Simulation summary

crystal	space group	system	theory	result	measured
baddeleyite-type NbNO	-	-	ωB97X	computed band gap 7.79 eV	NbNO (P21/c): band gap = 2.1 eV (film)
Ga3N2As	P3m1, #156	-	MACE-MPA-0 (machine-learned potential)	lowest optical phonon at the zone centre (negative if imaginary) 29.69 cm⁻¹	-
Li2TlAlSe4	I-4, #82	-3% biaxial strain in the (001) plane	PBEsol	static permittivity 10.7	-
InAsS3	C2/m, #12	-	PET-OMAD-S+D3(BJ) (machine-learned potential)	energy of formation -0.39 eV/atom	-